Simulation summary

Task: estimate the r2SCAN+D3(BJ) result for Po2As2Se (space group R-3m).
Answer: volume 27.6 Å³/atom

Q: What does SevenNet-0 (machine-learned potential) give for Zr3IrCoNiAl3 (space group P-62c)?
A: The volume is 16.6 Å³/atom.

Task: estimate the DFT (r2SCAN) result for CdRb$_{4}$SiSnZn (space group Cm, No. 8).
Answer: volume 38.2 Å³/atom

Task: estimate the DFT (PBEsol) result for Cu$_{2}$MgY$_{2}$ (space group P4/mbm, No. 127).
Answer: volume 20.8 Å³/atom
In the lab, it shows a volume of 21.76 Å³/atom (diffraction).

Q: What does DFT (r2SCAN) give for W3GaC2 (space group P63/mmc) (at 12 GPa)?
A: The volume is 11.9 Å³/atom.

Q: What does PET-MAD-S 1.6 (machine-learned potential) give for O$_{11}$P$_{2}$SrTa$_{2}$ (space group Cm, No. 8)?
A: The volume is 13.8 Å³/atom.

Task: estimate the DFT (PBEsol) result for MoPdVW (space group P4mm, No. 99) (P4mm order with 29% unlike pairs).
Answer: volume 14.6 Å³/atom

Q: What does DFT (r2SCAN) give for Ni9Al2Si (space group P4/mmm)?
A: The volume is 10.8 Å³/atom.

Q: What does DFT (LDA) give for AlBNP (space group C2/m, No. 12) (at 5 GPa)?
A: The volume is 11.9 Å³/atom.

Q: What does PET-OMAD-S (machine-learned potential) give for O$_{4}$Pb$_{2}$Sn (space group I4/mmm, No. 139)?
A: The volume is 15.1 Å³/atom.

Q: What does DFT (r2SCAN) give for GaInNSb (space group P3m1, No. 156)?
A: The volume is 20.8 Å³/atom.

Q: What does r2SCAN+D3(BJ) give for O (space group P42/mnm) (at 4.5 GPa) (remark: doubtful: two programs disagree under rVV10)?
A: The volume is 12.8 Å³/atom.